crystal & space group & case & method & remark & result & experimental value \\
\hline
tetragonal Ag4 In3 S8 Tl1 & P$\bar{4}$m2 & (001) facet & r2SCAN+rVV10 & may be polar & specific surface energy 1.06 J m-2 & - \\
cubic As1 Pd1 Zn1 & F$\bar{4}$3m & - & PBEsol & - & logarithmic average phonon frequency ω$_{log}$ 5.9 meV; clean-limit London penetration depth 45 nm; superconducting coherence length in the clean limit 108 nm; Fermi-surface variation of the superconducting energy gap Δ 18 %; λ$_{ep}$⟨(ħω)²⟩ 117 meV² & - \\
monoclinic Lu1 Ni1 O3 & P2$_1$/c & - & Boltzmann equation in r2SCAN+U & - & κ$_C$/(κ$_P$ + κ$_C$) at T = 300 K (r2SCAN+U phonon BTE) 7.00 %; mean phonon Γ/ω at 300 K (r2SCAN+U BTE) 1.80 % & - \\
orthorhombic Ba1 O14 Si4 Ta2 & Cmm2 & - & r2SCAN & - & D$_{calc}$ 4.51 g/cm3; decomposition energy ΔE$_d$ (compound minus competing phases) 31 meV atom⁻¹; atomization energy per atom 6.76 eV per atom & - \\
tetragonal Mn1 S2 Zn1 & I$\bar{4}$2d & - & r2SCAN & - & shear modulus 25 GPa; modulus of elasticity 67 GPa & - \\
orthorhombic Br1 Cl1 Sr1 & Pnma & - & r2SCAN & - & ΔH$_f$ -2.66 eV per atom & - \\
trigonal Be11 Li1 Nb1 O13 & P3m1 & - & r2SCAN & - & average volume per atom 7.3 A^3/atom & - \\
CsScO2 & Pbca & - & r2SCAN+rVV10 & - & bulk modulus 51 GPa & - \\
orthorhombic CrVO$_4$ & - & - & r2SCAN & - & site magnetic moment (max.) 2.34 Bohr magnetons; saturation magnetic polarisation J$_s$ 0.00 T; ferromagnetic stabilization energy relative to the lowest competing magnetic order -16 meV per magnetic atom & ordered moment = 2.1 μB (powder, for Cr, 4.2 K, low-resolution neutron diffraction) \\
LiCu2TaS4 & P-42m & temperature: 300 & r2SCAN & - & r2SCAN Boltzmann-transport lattice thermal conductivity κ$_l$ along the best-conducting direction at 300 K 6.58 W/(m K); isotopically pure average lattice thermal conductivity at 300 K (r2SCAN, BTE) 5.06 W/(m K); Γ$_{4ph}$/Γ$_{total}$ of heat-carrying phonons at 300 K (r2SCAN, BTE) 12.2 %; MFP below which phonons contribute 50% of κ$_{lat}$ at 300 K (r²SCAN, BTE) 76.6 nm; phononic thermal conductivity κ$_{ph}$ parallel to the crystallographic a axis at 300 K from the BTE at the r2SCAN level 6.58 W/(m K); b-axis κ$_l$ at T = 300 K obtained by solving the BTE with the r²SCAN functional 6.58 W/(m K) & - \\
wolframite InTaO$_4$ & P2/c & - & HSE06 & - & calculated band gap 5.34 eV & - \\
cubic Nb6 Sb1 Si1 & F4$_1$32 & - & r2SCAN & - & magnetic moment per atom 0.00 Bohr magnetons per atom & - \\
CsNaV2O6 & C2/c & (110) surface & r2SCAN & - & specific surface energy 0.21 J m-2 & - \\
orthorhombic In2 O2 Y5 & Imma & (010) facet & r2SCAN & - & specific surface energy 0.92 J m-2 & - \\
claudetite (As2O3) & P21/c & - & r2SCAN+rVV10 & - & calculated band gap 4.20 eV & band gap = 4.0 eV (monoclinic) \\
tetragonal Cu1 Ga3 P2 Se2 & P$\bar{4}$m2 & - & r2SCAN & - & shear modulus 42 GPa; modulus of elasticity 108 GPa & - \\